Calculated properties

Compound, Space group, Functional, Computed energy band gap [eV], measured
Hf2Pd, I4/mmm, r2SCAN, 0.00, -
gamma-magnesium hydride, -, r2SCAN, 4.29, -
K2SnSe3, P-1, HSE06, 2.68, -
LuCdAl, Imma, r2SCAN, 0.00, -
Cs2CdBr2Cl2, P21/m, HSE06, 5.01, -
Ti8H9, Fm-3m, r2SCAN, 0.00, -
MgZn2P2, I-42d, HSE06, 1.94, -
manganese(III) fluoride, Immm, r2SCAN+U, 0.00, -
Cs2AgAuF6, I4/mmm, r2SCAN+rVV10, 0.45, -
lithium zinc silicate, C2221, DD-r2SCANH with spin-orbit coupling, 8.01, -
cotunnite-type stannous chloride, Pnma, GW (G0W0 from r2SCAN), 4.76, "band gap = 3.9 eV (300 K, diffuse reflectance)"
PbTi(AsO4)2, C2/m, HSE06, 3.79, -
Pb2YCl7, Cmc21, r2SCAN+rVV10, 3.98, -
Pa2ZrO5S2, P3m1, HSE06, 2.32, -
RbK3Cl4, Im-3m, PBE0, 6.91, -
Ra2SrAg3Sb3, P6322, HSE06, 0.65, -
Zn2GeSe4, I-42m, HSE06, 2.55, -
TlCuTiTe3, P21/m, r2SCAN+rVV10, 0.14, -
Rb2KFeF6, Fm-3m, PBE0, 6.23, -
KTe4, R-3, HSE06, 0.70, -
LuHgSe2Cl, C2/m, PBE, 1.82, -
BaCaTh2O6, Pmc21, r2SCANh, 5.49, -
LiNiCoF6, P42nm, r2SCAN+U, 1.91, -
Li2MnOF3, C2/m, r2SCAN+U, 2.05, -